First-principles data

At the DFT-LDA level, C substituting for N in InBN2 [I-42d] (1 in 16) shows a total magnetization of the cell of 1 μB and a largest local magnetic moment (spin contribution) of 0.357 μB.
At the DFT (PBEsol) level, a neutral W vacancy in Nb2WSi6 [C222] (36-atom cell, from the pure elements) shows a defect formation enthalpy ΔH<sub>f</sub> of 3.12 eV.
According to SevenNet-l3i5 (machine-learned potential), Y<sub>3</sub>IrO [Cmcm] has a ΔE<sub>f</sub> of -1.49 eV/atom.
At the hybrid DFT (HSE06) level, Ta incorporated on the Y sublattice (Ta<sub>Y</sub>) in ThSi2-type YSi<sub>2</sub> (1-in-10 replacement) shows an average DOS within approximately ±0.4 eV of the Fermi level of 0.350 states/eV per atom.
According to DFT (r2SCAN), Mg incorporated on the Ag sublattice (Mg<sub>Ag</sub>) in Ag<sub>3</sub>VS<sub>3</sub>Se [R3m] (1-in-12 replacement) has a substitution energy of -2.25 eV.
According to DFT (PBEsol), orthorhombic GdCrO<sub>3</sub> (remark: not the ground state) has a cell volume per atom of 11.0 A^3/atom. In experiments on it, the volume is 11.13 Å³/atom (diffraction).
At the DFT (PBEsol) level, a neutral Se self-interstitial (Se<sub>i</sub>) in MgIn<sub>5</sub>Se<sub>8</sub> [I-4m2] (supercell size: 28 atoms) shows an average DOS within approximately ±0.4 eV of the Fermi level of 0.119 states/eV per atom.
According to r2SCAN+SOC, Y<sub>3</sub>Sc<sub>3</sub>C<sub>2</sub> [C2] has an average DOS within approximately ±0.4 eV of the Fermi level of 0.968 states/eV per atom and a mixing enthalpy with respect to Immm Y<sub>3</sub>C and Immm Sc<sub>3</sub>C of 33.26 meV per atom.
According to r2SCAN+rVV10, the (110) surface of Fe3Co3Ni [I4mm] (5.2 Å film) has a work function Φ of 4.50 eV.
At the DFT (r2SCAN) level, the (1 0 0) face of Nb<sub>6</sub>WPt [I4/mmm] (11.4 Å thick) shows an average DOS within approximately ±0.2 eV of the Fermi level of 0.919 states/eV per atom.
According to DFT (r2SCAN), a neutral Co-site vacancy (V<sub>Co</sub>) (next to 6 Al and 2 Ga) in Co<sub>6</sub>GaAl<sub>5</sub> [Cmmm] (supercell size: 36 atoms) (remark: doubtful: the average over energy may be far from the value at the Fermi level itself, and can even change the other way) has an average DOS within approximately ±0.4 eV of the Fermi level of 0.382 states/eV per atom.
At the BEEF-vdW level, a neutral Se-site vacancy (V<sub>Se</sub>) (next to 1 Cu and 3 Pd) in Pd<sub>5</sub>CuSe<sub>8</sub> [I-4m2] (supercell size: 28 atoms) shows an average DOS within approximately ±0.4 eV of the Fermi level of 0.509 states/eV per atom.
At the MS-PBEl level, CePdAl3 [I4mm] (remark: doubtful: it includes the strain energy of another functional's geometry) shows a ΔE<sub>f</sub> of -0.68 eV/atom.
According to DFT (r2SCAN), Cl incorporated on the O sublattice (Cl<sub>O</sub>) (5-fold site) in LaVO<sub>3</sub> [Pnma] (1-in-24 replacement) (remark: not the ground state) has a total magnetization of the cell of 17 μB and a largest local magnetic moment (spin contribution) of 1.800 μB.
At the DFT (PBEsol) level, the (1 0 0) face of ordered BeSn<sub>0.5</sub>Si<sub>0.5</sub>P<sub>2</sub> [I-4] (5.2 Å thick) shows a calculated E<sub>g</sub>^dir of 0.538 eV.
According to HISS, the (110) surface of CrIr5 [P4/mmm] (3.8 Å film) has a work function Φ of 5.65 eV.
According to DFT (PBEsol), the (1 0 0) face of V<sub>7</sub>Sn [I4/mmm] (10.6 Å thick) has a work function Φ of 4.62 eV.
At the PET-MAD-S 1.6 (machine-learned potential) level, a neutral Nb vacancy (site 3 of 5) in Nb8As3P5 [Cmm2] (32-atom cell, from the pure elements) shows a defect formation enthalpy ΔH<sub>f</sub> of 3.56 eV.
At the DFT (PBEsol) level, Co<sub>2</sub>Ni<sub>2</sub>InSnSb<sub>2</sub> [Pmm2] shows an average DOS within approximately ±0.4 eV of the Fermi level of 0.760 states/eV per atom, a shear modulus (VRH average) of 56.33 GPa, a Hill-averaged Young's modulus of 148.3 GPa, a frequency of the highest optical mode at Γ in the computed cell of 262.3 cm⁻¹, a mixing enthalpy with respect to Pmma CoNiInSb and Pmma CoNiSnSb of -0.796 meV per atom and a Poisson's ratio (Hill) of 0.316.
At the DFT (PBEsol) level, CoNi<sub>2</sub>RuCu<sub>3</sub> [Imm2] shows a calculated band-gap energy of 0.00 eV.
According to r2SCAN+rVV10, the (1 0 0) face of Ti<sub>2</sub>RuCoSi<sub>2</sub> [Pmn2<sub>1</sub>] (7.6 Å thick) has a work function Φ of 4.51 eV.
According to hybrid DFT (HSE06), a neutral Sb antisite on the Ni site (Sb<sub>Ni</sub>) in InNiSb [F-43m] (24-atom cell, μ<sub>i</sub> = μ<sub>i</sub>(pure element)) (remark: doubtful: it includes the strain energy of another functional's geometry) has a defect formation enthalpy ΔH<sub>f</sub> of 3.40 eV.
According to revTPSS, a neutral Ca-on-Rh antisite in CaRh3O4 [Pm-3n] (32-atom cell) has an average DOS within approximately ±0.4 eV of the Fermi level of 0.765 states/eV per atom.
At the PET-OMat-S+D3(BJ) (machine-learned potential) level, ordered P<sub>2</sub>Se<sub>2.75</sub>S<sub>0.25</sub> [P1] (remark: doubtful: it relaxed to a cell whose proportions differ from the given one's by over 8%) shows a compression modulus of 19 GPa.